compound & space group & system & theory & result & experiment \\
\hline
hexagonal close-packed ruthenium & - & (0001) slab, 12.9 Å film & PBE & E_vac − EF 4.98 eV & work function 5.51 eV ((0001) face) \\
wurtzite CdS & P63mc & - & r2SCAN & V/N 25.5 Å^3/atom & volume 25.12 Å³/atom (diffraction) \\